iron monoboride (Cmcm, orthorhombic) / mTASK / density of electronic states g(E) within roughly 0.4 eV on either side of the Fermi level 0.400 states/eV per atom / DOS spin polarization near E_F -38.52 % / maximum atom-resolved spin moment 2.311 Bohr magnetons; vs lab value: FeB (Pnma): ordered moment 1.1 μB (for Fe, 4 K, magnetisation)
Ta2MoVS8 (Pmm2) / v2-sregTM / density of electronic states g(E) within roughly 0.4 eV on either side of the Fermi level 0.403 states/eV per atom / DOS spin polarization near E_F -11.33 % / maximum atom-resolved spin moment 1.174 Bohr magnetons